First-principles data

compound	space group	system	method	remark	result	experiment
trigonal BaSr₂S₃	P-3m1	-	DFT (r2SCAN)	-	lowest optical phonon at the zone centre (negative if imaginary) 74.40 cm⁻¹; mean lattice thermal conductivity at 300 K 5.251 W/(m K); lattice thermal conductivity across the c axis at 300 K 5.224 W/(m K); lattice thermal conductivity along the c axis at 300 K 5.305 W/(m K); mean lattice thermal conductivity at 300 K with a single isotope of each element 5.281 W/(m K)	-
rhombohedral Zr₂VAl₃	R-3m	-	HSE12s	doubtful	bulk modulus 115 GPa	-
cubic ordered Sc₀.₂₅In₀.₇₅N	P-43m	-	RPA@r²SCAN	-	formation energy -0.4 eV per atom	-
tetragonal ScAuF₄	P4/mmm	-	WC	-	volume 13 Å³ per atom	-
tetragonal Pd₂Ge	I4/mmm	-	PET-OMat-S (machine-learned potential)	-	volume 17 Å³ per atom	-
monoclinic Ca₂N₂F	C2/c	with the lattice vectors of Ba₂N₂F	DFT (r2SCAN)	-	lowest optical phonon at the zone centre (negative if imaginary) 24.85 cm⁻¹	-
trigonal CsKSbH	P3m1	-	BEEF-vdW	-	formation energy -0.3 eV per atom	-
rhombohedral InAl₄P₄Sb	R3m	-	PET-OMat-S (machine-learned potential)	without LO-TO splitting	highest zone-center phonon frequency 439 cm⁻¹	-
rhombohedral MgHg₃SeTe₃	R3m	-	DFT (r2SCAN)	-	formation energy -0.5 eV per atom	-
rock-salt ScS	Fm-3m	-	DFT (r2SCAN)	-	lattice constant a 5.217 Å; density 3.604 g/cm³; mean distance to the nearest neighbour 2.608 Å; mean distance from S to its 6 nearest neighbours 2.608 Å	a = 5.172 Å (300 K, powder X-ray diffraction), density = 3.59 g/cm³ (pycnometry)
hexagonal MoN	P6₃/mmc	ε_biax = +2.4% in the (10-10) plane	PET-OMAD-S (machine-learned potential)	-	volume 10 Å³ per atom	unstrained MoN (P63mc): volume = 10.01 Å³/atom (diffraction)
orthorhombic Y₂ScGaN₄	Pmmm	-	LAK	-	theoretical band gap 1.1 eV	-
orthorhombic Ga₂Al₂Sb₃As	Pmm2	-	PET-OMat-S (machine-learned potential)	-	bulk modulus 50 GPa	-
monoclinic CaAsH	P2₁/m	with the lattice vectors of SrAsH	PET-OMat-S (machine-learned potential)	without LO-TO splitting	highest zone-center phonon frequency 1885 cm⁻¹	-
hexagonal LaRh₂Zn₃	P6/mmm	-	HISS	-	lowest optical phonon at the zone centre (negative if imaginary) 89.96 cm⁻¹	-
tetragonal AgPt₂Ga	I4/mmm	with the lattice vectors of MgPt₂Ga	DFT (PBEsol)	-	resistivity times mean free path, ρλ (in the basal plane) 13.11 10⁻¹⁶ Ω m²; resistivity times mean free path, ρλ (along c) 7.773 10⁻¹⁶ Ω m²	-
monoclinic ordered As₂Se₁.₅Te₁.₅	Cm	ε_biax = -1% in the (100) plane	PET-OMAD-S+D3(BJ) (machine-learned potential)	-	lowest optical phonon at the zone centre (negative if imaginary) 49.97 cm⁻¹	-
α-GeTe	R3m	at 0.5 GPa	PET-MAD-S 1.6 (machine-learned potential)	-	mean lattice thermal conductivity at 300 K 4.814 W/(m K); lattice thermal conductivity across the c axis at 300 K 5.559 W/(m K); lattice thermal conductivity along the c axis at 300 K 3.323 W/(m K); mean lattice thermal conductivity at 300 K with a single isotope of each element 4.997 W/(m K)	GeTe (R3m) at ambient pressure: thermal conductivity = 4.4 W/(m K), thermal conductivity = 5.9 W/(m K)
orthorhombic PbCdSn₂TeSe₃	Pmmm	-	hybrid DFT (HSE06)	-	density of states within about 0.4 eV of the Fermi level 0.059 states/eV per atom; energy of mixing from PbCdSn2Se4 and PbCdSn2Te4 in the Pmmm structure 13.16 meV/atom	-
cubic Rb₂PdH₆	Fm-3m	-	DFT (PBEsol)	-	volume 17 Å³ per atom	-
KRhTe2	R-3m	-	DFT (PBEsol)	-	mean electron effective mass 0.20 electron masses	-
tetragonal GaVO₄	I-4	-	DFT (PBEsol)	-	theoretical smallest direct gap 3.725 eV	-
rhombohedral SrPbSn₂O₆	R3	uniaxial [0001] strain of -1.6%	DD-r²SCANH+SOC	-	theoretical smallest direct gap 4.487 eV	-
cubic Sr₈IrRu₃	Pm-3m	-	LAK	-	density of states within about 0.4 eV of the Fermi level 0.813 states/eV per atom	-